First-principles data

* orthorhombic AgCNS, Mo_Ag, 1 out of 8: AM05 (remark: doubtful) theoretical widest gap near the Fermi level 0.430 eV [lab value: AgCNS (C2/c): band gap 3.4 eV (powder, nanostructure, diffuse reflectance)]
* trigonal W₂RuNi₂Si₄(112̄0) surface (P3m1, trigonal), 7.8 Å thick film: r2SCAN+rVV10 work function 4.72 eV
* rhombohedral HgMnO₃ (R3̄, rhombohedral), Mnᵢ⁰, calculated in a cell of 30 atoms: LDA+U (remark: doubtful: the moment doesn't fit the electron count, so bands are partly filled on this k-mesh) net spin moment of the cell 4.337 μB, largest spin moment on one atom 4.488 μB
* hexagonal W₂Mo₅C₇ (P6̄m2, hexagonal), Si_C (site 2 of 4), dopant: Si, 14.3%: r2SCAN+SOC density of states within about 0.4 eV of the Fermi level 0.308 states/eV per atom
* BaAl2Ti2O8 (P-3), (10-11) surface, 8.2 Å film: SevenNet-l3i5 (machine-learned potential) surface energy 0.73 J/m2
* KTlI2 (C2/m): TPSS electron effective mass 0.44 m_e
* tetragonal CuNi₅Te₈ (I4̄m2, tetragonal): HSE density of states within about 0.4 eV of the Fermi level 0.479 states/eV per atom
* triclinic V₂AgO₆ (P1̄, triclinic): HISS theoretical band gap 2.77 eV
* rhombohedral lead hafnate(112̄0) surface (R3̄, rhombohedral), 8.5 Å thick film: r²SCAN ionization potential 6.33 eV
* monoclinic Zr₂N₂O (C2/m, monoclinic): PET-OMAD-S (machine-learned potential) volume 13.6 Å³/atom
* MgLa2GeO6 (R-3), K substituting for La, 1 in 6: HLE16 net spin moment of the cell 2.012 μB, largest spin moment on one atom 0.409 μB
* Sb3AsS6, Se substituting for S (site 4 of 6) in a sheet, 1 in 18: HISS (remark: doubtful: it relaxed to a cell whose proportions differ from the given one's by over 8%) electron affinity 4.02 eV
* hexagonal Ti₄GaC₂As (P6̄m2, hexagonal): SevenNet-0 (machine-learned potential) shear modulus (Hill average) 64.34 GPa, Young's modulus (Hill average) 167.6 GPa, elastic constant C11 218.8 GPa, elastic constant C12 97.21 GPa, elastic constant C13 106.3 GPa, elastic constant C33 212.8 GPa
* tetragonal IrNi₃CuAl₅ (P4mm, tetragonal): MACE-MPA-0 (machine-learned potential) (remark: without LO-TO splitting) highest zone-center phonon 364 cm-1
* monoclinic IrCo₂(001) surface (C2/m, monoclinic), 11.6 Å thick film: PET-OMat-S (machine-learned potential) surface energy 2.29 J/m2
* triclinic In₂Al₄PSb₅ (P1, triclinic), V_In⁰ (next to 1 P and 3 Sb), 24 atoms per supercell, pure elements as reference: HSE (remark: doubtful: it includes the strain energy of another functional's geometry) formation energy 3.34 eV